{"compound": "BaIrP", "space_group": "Cmce", "system": "193Ir Mössbauer spectrum", "method": "r²SCAN", "quadrupolar splitting for Ir [mm/s]": 7.31, "electric field gradient V_zz at Ir [×10²¹ V/m²]": 47.4, "quadrupole asymmetry parameter for iridium": 0.06}
{"compound": "cubic K₄CaU₃O₁₂", "space_group": "Im-3m, no. 229", "method": "GW (G0W0 from r²SCAN)", "theoretical E_g (with SOC) [eV]": 3.39}
{"compound": "a-Al₀.₂₈₅₇Mg₀.₁₄₂₉O₀.₅₇₁₄", "system": "Cr_Mg, averaged over sites", "method": "HSE06", "remark": "this method missed its lab check; a learned potential made the glass", "ε_vert(+3→+2) − E_VBM [eV]": 1.67, "energy separation from the vertical +3 → +2 level up to the conduction band edge [eV]": 3.53, "ε_vert(+2→+1) − E_VBM [eV]": 2.59, "energy separation from the vertical +2 → +1 level up to the conduction band edge [eV]": 2.59, "ε_vert(+1→0) − E_VBM [eV]": 4.46, "energy separation from the vertical +1 → 0 level up to the conduction band edge [eV]": 0.75}
{"compound": "hexagonal ZnWN₂", "space_group": "P6₃/mmc, no. 194", "system": "Mn_Zn, at the chemical potentials of the host's decomposition phases", "method": "r²SCAN with HSE06 band edges", "remark": "Its formation energy is below zero at every Fermi level, so either the crystal takes up this defect in bulk, or a competing phase that would limit it isn't listed", "E_form (E_F at midgap) [eV]": -0.11}
{"compound": "rhombohedral Y₂ScInS₆", "space_group": "R3, no. 146", "method": "r²SCAN", "polaron effective mass m_p* (holes) [m0]": 1.5}
{"compound": "tetragonal SrIr₄Zn₈", "space_group": "I4/mmm, no. 139", "method": "r²SCAN", "magnitude of C_Q(Ir) [MHz]": 637, "maximum iridium nuclear quadrupole resonance (NQR) frequency [MHz]": 321}
{"compound": "rhombohedral Cu₃VTeS₃", "space_group": "R3m, no. 160", "method": "HSE06 + spin-orbit coupling", "intrinsic a-axis thermopower at 900 K [μV/K]": 664, "undoped c-axis Seebeck coefficient at 900 K [μV/K]": 587}
{"compound": "open-framework Si (Si24)", "space_group": "Cmcm", "system": "Al on Si's site, site 8f at 0 0.43 0.16, in the growth that favours it most", "method": "r²SCAN with HSE06 band edges", "E_form (E_F at midgap) [eV]": 0.72}
{"compound": "Fe2RhCu", "space_group": "P4/mmm", "method": "r²SCAN + spin-orbit coupling", "magnetocrystalline anisotropy energy per unit volume [MJ/m³]": 1.64, "magnetocrystalline energy [meV per magnetic atom]": 0.26, "μ₀H_K [T]": 2.6, "magnetic hardness parameter √(K/(μ₀M_s²))": 0.89, "upper limit of the energy product [kJ/m³]": 518}
{"compound": "orthorhombic Y₂NiIrSi₄", "space_group": "Amm2, no. 38", "system": "193Ir Mössbauer resonance", "method": "r²SCAN", "quadrupolar splitting for Ir [mm/s]": 0.54, "electric field gradient V_zz at Ir [×10²¹ V/m²]": 3.25, "quadrupole asymmetry parameter for iridium": 0.68}
{"compound": "tetragonal Sr₄ZnAl", "space_group": "P4/mmm, no. 123", "method": "r²SCAN", "DOS at the Fermi level [per eV per atom]": 0.55}
{"compound": "Ta₂B(101)–TiN(001) interface", "method": "r²SCAN+rVV10", "W_sep [J/m2]": 3.47, "work of adhesion (limited to the metal's work of cohesion) [J/m2]": 3.04, "wetting angle [degrees]": 0}
{"compound": "monoclinic Au₂Ga₂Se₃S", "space_group": "C2, no. 5", "method": "r²SCAN", "RMS atomic displacement (Se, a axis, 298 K) [Å]": 0.126, "rms vibrational amplitude of Se in the b direction at 298 K [Å]": 0.107, "√⟨u_c²⟩ of Se at 298 K [Å]": 0.122, "RMS atomic displacement (S, a axis, 298 K) [Å]": 0.106, "rms vibrational amplitude of S in the b direction at 298 K [Å]": 0.109, "√⟨u_c²⟩ of S at 298 K [Å]": 0.133}
{"compound": "orthorhombic CsAuCmTe₃", "space_group": "Cmcm, no. 63", "method": "r²SCAN+rVV10", "magnitude of C_Q(Au) [MHz]": 116, "maximum gold nuclear quadrupole resonance (NQR) frequency [MHz]": 61.3}
{"compound": "monoclinic BaAg₂SnSe₂S₂", "space_group": "C2, no. 5", "method": "r²SCAN+rVV10", "RMS atomic displacement (Sn, a axis, 298 K) [Å]": 0.108, "rms vibrational amplitude of Sn in the b direction at 298 K [Å]": 0.111, "√⟨u_c²⟩ of Sn at 298 K [Å]": 0.102, "RMS atomic displacement (Se, a axis, 298 K) [Å]": 0.124, "rms vibrational amplitude of Se in the b direction at 298 K [Å]": 0.118, "√⟨u_c²⟩ of Se at 298 K [Å]": 0.115}
{"compound": "orthorhombic YNbPd₂Sn₂", "space_group": "Pmn2₁, no. 31", "system": "holes in the valence band", "method": "r²SCAN + spin-orbit coupling", "remark": "The undoped crystal's own electrons and holes change the coefficient by 10 μV/K or more up to 10¹⁹ per cm³ at 600 K and up to 10²⁰ at 900 K, and the second set's often at heavier doping and lower temperature too. Those values, of which some even have their sign reversed, hang on the gap, and on giving electrons and holes the same relaxation time. HSE06 gives these bands a gap of 0.54 eV", "thermoelectric power at 600 K and a carrier density of 1e+18 cm⁻³ [μV/K]": 17}
{"compound": "orthorhombic YPtGe₂", "space_group": "Immm, no. 71", "method": "HSE06 + spin-orbit coupling", "300 K thermoelectric power (TEP) without doping [μV/K]": 3, "600 K thermoelectric power (TEP) without doping [μV/K]": 7}
{"compound": "CoRhTaO6", "space_group": "P42nm", "method": "r²SCAN+U", "Rh-projected spin moment magnitude from a calculation with spin-orbit coupling [μ_B]": 0.44, "total spin moment M_spin with spin–orbit coupling (SOC) [μB per formula unit]": 0.99}
{"compound": "spinel zinc cobaltite", "system": "based on the r²SCAN + U crystal structure", "method": "G0W0 from PBE", "theoretical VBM–CBM gap [eV]": 1.76, "experimental value": "ZnCo2O4 (Fd-3m): band gap = 1.3 eV (film, x-ray photoemission and absorption with optical spectroscopy)"}
{"compound": "β-Mn₃Al₉Si", "system": "neutral Va_Si, at the Si-rich extreme", "method": "r²SCAN", "remark": "ends as Al on Si's site, 4.3 Å from a vacancy of Al", "E_form [eV]": 1.77}
{"compound": "trigonal Sn₃Se₂S", "space_group": "P-3m1, no. 164", "method": "r²SCAN+rVV10", "electric field gradient V_zz at Se [×10²¹ V/m²]": 1.65}
{"compound": "monoclinic Ca₃Au₂Zn₄", "space_group": "C2/m, no. 12", "method": "r²SCAN", "electric field gradient V_zz at Au [×10²¹ V/m²]": 25.7, "quadrupole asymmetry parameter for gold": 0.04, "magnitude of C_Q(Au) [MHz]": 340, "maximum gold nuclear quadrupole resonance (NQR) frequency [MHz]": 170}
{"compound": "pseudobrookite-type magnesium dititanate", "system": "based on the r2SCAN crystal structure", "method": "G0W0 and the Bethe-Salpeter equation, for the lowest exciton, which may be dark or indirect", "theoretical optical gap E_opt [eV]": 4.05, "experimental value": "band gap = 3.4 eV (pseudobrookite)"}
{"compound": "tetragonal Nb₅Pt₄Au", "space_group": "P4/mmm, no. 123", "system": "197Au Mössbauer resonance", "method": "r²SCAN", "quadrupolar splitting for Au [mm/s]": -2.08, "electric field gradient V_zz at Au [×10²¹ V/m²]": -19.6, "quadrupole asymmetry parameter for gold": 0.00}